Calculated properties

## HfSiO4 [I41/amd], +1% uniaxial strain along [001]
HSE results
volume: 10.7 Å³/atom
measured: unstrained HfSiO4 (I41/amd): volume = 10.73 Å³/atom (diffraction)

## KNaZnCdSbP [#156]
GGA-PBEsol results
calculated minimum direct band gap: 0.168 eV

## MoCu3 [#59]
GGA-PBEsol results
DOS near E_F (about ±0.4 eV): 0.852 states/eV per atom

## K2TeI2Br2 [#136]
r²SCAN results
CBM effective mass: 0.54 m_e